DFT results

* Na5(HPO4)(PO4) [Cm]: r2SCAN mean atomic volume 12.7 A^3/atom
* PdBeSi3 [P-4m2]: r2SCAN mean atomic volume 16.5 A^3/atom
* KPd3In2 [P6/mmm]: PBEsol mean atomic volume 20.8 A^3/atom
* Mg2Pd3CuBi3 [P3m1]: r²SCAN+rVV10 mean atomic volume 21.4 A^3/atom
* Th2B3C2 [Cmmm]: PBEsol mean atomic volume 13.1 A^3/atom
* LiTl2YF6 [Fm-3m]: HSE06 mean atomic volume 16.1 A^3/atom
* BaAlGeF [P3m1]: r²SCAN+rVV10 mean atomic volume 22.6 A^3/atom
* Na2PtH6 [Fm-3m]: r2SCAN mean atomic volume 10.7 A^3/atom
* Li2Mg2In [I4/m]: r2SCAN mean atomic volume 19.7 A^3/atom
* ordered LaAs0.25P0.75 [Pm-3m]: PBEsol mean atomic volume 27.2 A^3/atom
* Ag2O [P4_2/mnm]: r2SCAN mean atomic volume 15.8 A^3/atom [measured: Ag2O (Pn-3m): volume = 17.50 Å³/atom (diffraction)]
* Sr2PbO4 [I4/mmm]: HSE06 mean atomic volume 16.1 A^3/atom [measured: Sr2PbO4 (Pbam): volume = 15.47 Å³/atom (diffraction)]
* CsNb2HO5 [P2]: r2SCAN mean atomic volume 14.6 A^3/atom
* Li2Ti3Bi4 [P6_3/mcm]: r²SCAN+rVV10 mean atomic volume 22.1 A^3/atom
* CoCrF6 [P-1]: r²SCAN+U mean atomic volume 11.6 A^3/atom
* Na2PtP [Cmcm]: r²SCAN+rVV10 mean atomic volume 19.8 A^3/atom
* NbSe2Br2 [C2/m]: vdW-DF-cx mean atomic volume 25.2 A^3/atom [measured: volume = 25.58 Å³/atom (293 K, diffraction)]
* NiHfS2 [P63mc]: r²SCAN+rVV10 mean atomic volume 16.6 A^3/atom
* La2OsAl3 [R-3m]: r2SCAN mean atomic volume 20.7 A^3/atom
* Au2Cd2In [P-3m1], spin-restricted: r2SCAN mean atomic volume 21.5 A^3/atom
* Li2CuZn3 [P-3m1]: r2SCAN mean atomic volume 13.1 A^3/atom
* ZrTeI [Pmmn]: vdW-DF3-opt2 mean atomic volume 30.8 A^3/atom
* In2Al2Si3O10 [Fdd2]: r2SCAN mean atomic volume 16.6 A^3/atom
* SbSF [Pnma]: rev-vdW-DF2 mean atomic volume 22.0 A^3/atom
* SrTa2N4 [Cmcm]: r2SCAN mean atomic volume 12.5 A^3/atom
* NiSiP2 [P-4m2]: r2SCAN mean atomic volume 16.7 A^3/atom
* Ba2YAgO5 [P4/mmm]: r2SCAN mean atomic volume 16.8 A^3/atom
* Ba2SrSn2O7 [I4/mmm]: r2SCAN mean atomic volume 15.1 A^3/atom
* P8O17 [Pm]: r2SCAN mean atomic volume 13.3 A^3/atom
* Li4Ni3Zn3 [R3m]: r2SCAN mean atomic volume 12.1 A^3/atom
* TlPb2Ta3O10 [P4/mmm]: HSE06 mean atomic volume 14.9 A^3/atom
* C49 HfSi2: r2SCAN mean atomic volume 16.2 A^3/atom [measured: volume = 16.23 Å³/atom (diffraction)]